Calculated properties

| compound | space group | case | observed | theory | remark | calculated band gap [eV] |
|---|---|---|---|---|---|---|
| AgCuAlInTe4 | I-4 | - | - | LDA | - | 0.20 |
| TaRh | P4/mmm | (101) surface, 9.1 Å film | bulk TaRh (phase not stated): band gap 0 eV (a metal, no gap) | LDA | - | 0.00 |
| cubic RuRhZnSn | F4̄3m | (110) slab, slab thickness = 8.7 Å | - | LDA | - | 0.00 |
| tetragonal Zr₂TiAu | P4/mmm | - | - | r2SCAN+SOC | - | 0.00 |
| Sc4MnCrCo6 | C2/m | - | - | PBEsol+DMFT | - | 0.00 |
| trigonal Mo₂CrRuN₄ | P3̄m1 | (101̄0) slab, slab thickness = 12.2 Å | - | PBEsol+DMFT | - | 0.00 |
| orthorhombic SrMgAg | Pnma | - | - | vdW-DF-cx | - | 0.00 |
| trigonal RbScGeCl₆ | P312 | (112̄0) slab, slab thickness = 13.3 Å | - | HSE06 | - | 4.45 |
| PbAl2TiO6 | C2/c | (001) surface, 5.5 Å film | - | r2SCAN+rVV10 | - | 3.41 |
| tetragonal WMoAl₂ | P4mm | (110) slab, slab thickness = 6.8 Å | - | mBEEF | - | 0.00 |
| tetragonal ScPt₂Si₂ | P4/nmm | (100) slab, slab thickness = 5.8 Å | - | r2SCAN+SOC | - | 0.00 |
| ScMo2Al4 | I4/mmm | - | - | SCAN | - | 0.00 |
| TiWN2 | P3m1 | (11-20) surface, 6.1 Å film | - | r2SCAN+D3(BJ) | - | 0.00 |
| Ti2V2W3 | R-3m | (10-11) surface, 7.5 Å film | - | HSE06 | - | 0.00 |
| 3C-silver | - | - | band gap 0 eV (a metal, no gap) | WC | - | 0.00 |
| KMnVF6 | P312 | (11-20) surface, 10.9 Å film | - | WC | - | 0.16 |
| V4NiGa | Cmmm | - | - | HISS+SOC | - | 0.00 |
| monoclinic HfTi₂Fe₃IrRh₂Ga₃ | Cm | - | - | r2SCAN | doubtful: the gap is so narrow that the bands may be crossed or inverted | 0.02 |
| tetragonal Rh₄Ni₅ | I4/mmm | (100) slab, slab thickness = 15.5 Å | - | r2SCAN+rVV10 | - | 0.00 |
| monoclinic BaSr₃SnS₅ | Cm | - | - | HSE06 | - | 2.29 |
| tetragonal NaBaAgSnSe₄ | I4̄ | (100) slab, slab thickness = 3.7 Å | - | PBEsol+D3(BJ)+SOC | - | 2.03 |
| rhombohedral RbScTe₂ | R3̄m | (112̄0) slab, slab thickness = 10.6 Å | - | HISS | - | 2.11 |
| hexagonal yttrium disilicide | - | (101̄1) slab, slab thickness = 7.8 Å | bulk YSi2 (phase not stated): band gap 0 eV (metallic, no gap) | HSE06 | - | 0.00 |
| triclinic PtTeS₄ | P1̄ | - | - | r2SCAN+D3(BJ) | doubtful: so small a gap may close between the k-points | 0.03 |